- Cl4F2Rb2Si in C2/m, #12: r²SCAN static εr 5.4
- Sr4Mg2SbAs3 in Cm: GGA-PBEsol (remark: doubtful) static εr 15.8
- Ba2LaNbO6 in C2/m, #12: r²SCAN static εr 47.5 [measured: static permittivity = 45 (Hakki-Coleman resonator)]
- KCuCl2 in R-3m: GGA-PBEsol static εr 3.5
- ordered Mg0.6Zn0.4S0.6Se0.4 in R3m, #160, uniaxial [1-100] strain of -1.5%: GGA-PBEsol static εr 8.0
- As2CCa in R-3m, #166: GGA-PBEsol (remark: doubtful) static εr 21.7
- ordered Ga0.4Al0.6P0.6As0.4 in R3m, #160, (0001)-plane biaxial strain: +1%, cell clamped out of plane: r²SCAN static εr 10.9
- ordered AlP0.375As0.5Sb0.125 in Pm, #6: r²SCAN (remark: doubtful) static εr 10.2
- AgInMg2Se4 in I-42m, #121: GGA-PBEsol (remark: doubtful) static εr 9.3
- Li2ScBS4 in I-4: r²SCAN static εr 7.8
- half-Heusler GePtTi, -1.5% isotropic strain within the (110) plane: GGA-PBEsol static εr 23.6
- NiO6SeSr in P312, #149: LDA (remark: doubtful) static εr 10.8